Calculated properties

Crystal & Symmetry & Case & observed & Functional & Remark & Result \\
\hline
tetragonal Al$_{11}$S$_{16}$ & P-4m2, No. 115 & - & - & r2SCAN, from the optical spectrum & - & ħω_p (Drude) 2.23 eV \\
orthorhombic Ba$_{2}$WO$_{5}$ & Pnma, No. 62 & - & - & r2SCANh & without LO-TO splitting & highest Γ-point phonon frequency 860 cm⁻¹ \\
rhombohedral CaMo$_{6}$Se$_{8}$ & R-3, No. 148 & - & - & r2SCAN+rVV10 & - & net magnetic moment μ 0.00 Bohr magnetons per atom \\
YMoB4 & Pbam & - & - & DD-r2SCANH with spin-orbit coupling & - & difference between the lowest direct and fundamental band gaps (E$_{dir}$ − E$_{g}$) in DD-r2SCANH 0.13 eV \\
(111) cubic Ni$_{7}$Zn$_{6}$Ge$_{2}$ surface & Fd-3m, No. 227 & no spin & - & r²SCAN & - & specific surface energy 1.66 J m⁻² \\
orthorhombic ZrNbP & Pnma, No. 62 & - & - & r²SCAN & - & rms Fermi velocity 3.90 10⁵ m/s; intraband plasma frequency for a-axis polarisation 3.37 eV; plasma frequency ω$_{p}$ along b 2.90 eV; c-axis plasma frequency 3.38 eV \\
tetragonal Ag$_{2}$BeGeSe$_{4}$ & I-4, No. 82 & - & - & r²SCAN & - & r2SCAN high-frequency relative permittivity 8.04 \\
TlPb3Se4 & Pm-3m & - & - & r2SCAN+rVV10 & - & average volume per atom 28.5 A^3/atom \\
CuInSnS$_{4}$ thiospinel & Imma, No. 74 & - & - & r²SCAN & - & elastic shear modulus 36 GPa; Young's modulus 93 GPa \\
orthorhombic Ca$_{3}$In$_{2}$As$_{4}$ & Pnnm, No. 58 & - & Ca3In2As4 (orthorhombic): density = 4.69 g/cm³ (calculated from X-ray cell) & r2SCAN+rVV10 & - & mass per unit volume 4.71 g cm⁻³; energy above the convex hull of competing phases -16 meV/atom; cohesion energy 3.73 eV/atom \\
rhombohedral Al$_{2}$CO (aluminium monoxycarbide) & R-3m, No. 166 & - & - & derived from AMSET without the carriers' screening of phonons (r2SCAN's bands fitted to HSE06's, with spin-orbit coupling), and from the phonons' Boltzmann equation (r2SCAN) & - & maximum n-type thermoelectric figure of merit at 600 K (κ$_{L}$ scaled from 300 K) 0.0224 \\
TaPt3 & Pmmn & (001) surface & - & r²SCAN & - & specific surface energy 1.95 J m⁻² \\
triclinic BaBS$_{3}$ & P1, No. 1 & - & - & r2SCAN+rVV10 & - & electron Fröhlich coupling constant α 3.33; binding energy of the large electron polaron 77.2 meV; electron large-polaron effective mass 2.522 m_0; Fröhlich polaron coupling constant α$_{h}$ of valence-band holes 4.12; E$_{b}$ of the large hole polaron 98.91 meV; ⟨ħω_LO⟩ 22 meV \\
(110) monoclinic Ag$_{5}$SbS$_{4}$ surface & Cc, No. 9 & - & - & r²SCAN & - & specific surface energy 0.37 J m⁻² \\
telluronevskite (Bi3TeSe2) & P-3m1 & - & - & HSE & - & formation energy from the elements -0.29 eV/atom \\
distorted infinite-layer CaFeO$_{2}$ & - & start: r²SCAN & - & spin-polarised G0W0 from r2SCAN & - & r²SCAN-based G₀W₀ offset of the lowest unoccupied d level above the conduction band edge 0.00 eV \\
tetragonal Mg$_{2}$ZnN$_{2}$ & I4/mmm, No. 139 & - & - & r²SCAN & - & incompressibility 121 GPa \\
rhombohedral MgPt$_{3}$Ga$_{3}$ & R-3, No. 148 & - & - & r2SCAN, with independent particles & - & film k at 248 nm 2.08; Re(ñ) of the film at 248 nm 1.77 \\
tetragonal Sc$_{2}$Zn$_{3}$ & I4/mmm, No. 139 & start: r²SCAN & - & G0W0 from r2SCAN & - & excited-electron lifetime at 2 eV from one-shot GW 2.83 fs; inelastic mean free path (IMFP) of 2 eV electrons from G₀W₀ 0.8 nm; hot-hole lifetime at 2 eV (G0W0) 5.1 fs; G0W0 hole inelastic mean free path at 2 eV 2.8 nm; inelastic mean free path (IMFP) of 5 eV electrons from G₀W₀ 0.4 nm \\
monoclinic Ag$_{2}$CdSnSeS$_{3}$ & Pc, No. 7 & - & - & r2SCAN+rVV10 & - & elastic shear modulus 12 GPa; Young's modulus 35 GPa \\
MoCoSi & Pnma & - & - & GGA-PBEsol & - & mean linear thermal expansion coefficient at 300 K (full QHA, PBEsol) 7.4 10⁻⁶/K; fraction of the positive contribution to thermal expansion canceled by modes with negative Grüneisen parameters at 300 K (PBEsol) 0.00 % \\
3R-niobium(IV) selenide & R3m, No. 160 & - & - & r²SCAN & - & degree of current spin polarization (negative when minority-spin dominated) 0.00 %; minimum plasma frequency over all directions 0.98 eV; ω$_{p}$ (maximum over directions) 3.32 eV; electron mean free path–resistivity product λρ_0 17.6 10⁻¹⁶ Ω m²; (ρλ)_min (best transport axis) 12.1 10⁻¹⁶ Ω m²; ρ × λ (worst-case axis) 177.8 10⁻¹⁶ Ω m² \\
chalcopyrite magnesium silicon diphosphide & - & - & band gap = 2.34 eV (chalcopyrite, UV-vis-NIR transmittance), density = 2.29 g/cm³ (chalcopyrite, from lattice constants) & HSE06+D3 & - & calculated min. direct gap 1.85 eV; mass per unit volume 2.37 g cm⁻³; energy above the convex hull of competing phases -37 meV/atom \\
Te2O5 & P21 & - & - & r2SCAN+rVV10 & - & κ$_{L}$ along the highest-κ direction at 300 K (r2SCAN, BTE) 9.81 W m⁻¹ K⁻¹ \\
orthorhombic C$_{3}$O$_{6}$N$_{8}$ & P2$_{1}$2$_{1}$2, No. 18 & - & - & r2SCAN+rVV10 & - & net magnetic moment μ 0.00 Bohr magnetons per atom \\
monoclinic Sm$_{2}$Fe$_{5}$Co$_{12}$C & C2/m, No. 12 & - & - & r²SCAN & - & elastic shear modulus 60 GPa; Young's modulus 158 GPa \\
tetragonal Sr$_{2}$CoAl$_{8}$ & P4/mmm, No. 123 & - & - & r²SCAN & - & elastic shear modulus 58 GPa; Young's modulus 133 GPa \\
Ca3PN & Pm-3m & - & - & r2SCAN+rVV10 & - & formation energy from the elements -1.25 eV/atom \\
orthorhombic Lu$_{2}$SeS$_{2}$ & Immm, No. 71 & - & - & Boltzmann equation in r2SCAN+rVV10 & - & off-diagonal share of the lattice thermal conductivity at 300 K from r2SCAN Boltzmann transport 1.21 %; ratio of largest to smallest principal lattice thermal conductivity at 300 K from the phonon Boltzmann equation at the r²SCAN level 1.79; smallest eigenvalue of the κ$_{L}$ tensor at 300 K (r2SCAN-BTE) 4.84 W m⁻¹ K⁻¹; ⟨Γ/ω⟩ (phonon BTE, r2SCAN, 300 K) 1.61 %; BTE-calculated mean phonon thermal conductivity κ$_{ph}$ at 300 K using the r²SCAN functional 7.11 W m⁻¹ K⁻¹ \\
hexagonal CsAlF$_{4}$ (caesium tetrafluoroaluminate) & P-62m, No. 189 & - & - & r²SCAN & - & mass per unit volume 4.07 g cm⁻³; energy above the convex hull of competing phases -15 meV/atom; cohesion energy 4.95 eV/atom \\
rhombohedral As$_{16}$Te$_{3}$ & R-3m, No. 166 & - & - & r2SCAN+rVV10 & - & calculated E$_{g}$ 0.00 eV \\
wurtsalt ZnZrN2 & P3m1 & temperature: 300, grain: 20, mass of: N, mass: 4.0 & - & Boltzmann equation in r2SCAN, with N's mass set to 4 & - & κ$_{l}$,avg (T = 300 K, grain size 20 nm, BTE/r2SCAN, mass of one species altered) 4.63 W m⁻¹ K⁻¹ \\